LDA run on 3R-molybdenum disulphide in R3m, #160 finished: calculated direct band gap = 1.823 eV
PBE run on rock-salt scandium nitride in Fm-3m, #225 finished: volume per atom = 12 Å3/atom; vs expt.: volume = 10.94 Å³/atom (diffraction)
PBE run on AlTaO4 (aluminum tantalate) in P2/c, #13 finished: calculated direct band gap = 3.914 eV
PW91 run on Cs2CuF6 in Fm-3m, #225, under biaxial strain of -1.5% in the (001) plane finished: mean density of states in a window of roughly ±0.2 eV centred on EF = 0.579 states/eV per atom, DOS spin polarization near EF = 99.85 %, largest atomic spin magnetic moment = 0.445 Bohr magnetons, energy difference ΔE with respect to the unstrained lattice = -0.020 meV/atom, half-trace of the in-plane stress tensor (compression negative) = -0.259 GPa
optB88-vdW run on Sn2ZrNbO6 in Pmm2 finished: formation energy = -2.5 eV per atom
LDA run on GeSi7 in Amm2, #38 finished: calculated direct band gap = 0.546 eV
PBE run on TiHfSi in P63/mmc (remark: doubtful) finished: mean density of states in a window of roughly ±0.2 eV centred on EF = 0.357 states/eV per atom
PBEsol+D3(BJ) run on wurtzite AlN in P63mc, -0.5% uniaxial strain along [0001] finished: conduction-band effective mass = 0.31 mₑ
LDA run on A15 V3Ir in Pm-3n finished: volume per atom = 13 Å3/atom; vs expt.: volume = 13.70 Å³/atom (diffraction)
MACE-MPA-0 (machine-learned potential) run on SiSn in Fm-3m, -0.75% biaxial strain in the (001) plane finished: energy difference ΔE with respect to the unstrained lattice = 1.267 meV/atom, half-trace of the in-plane stress tensor (compression negative) = -1.250 GPa
PBEsol run on PtCoCu2 in R3m finished: volume per atom = 12 Å3/atom
Stillinger-Weber (force field) run on WMo3SSe7, atomically thin sheet, in-plane εxx = εyy = +1% finished: energy difference ΔE with respect to the unstrained lattice = 2.604 meV/atom, average in-plane stress (tensile positive) = 1.315 N/m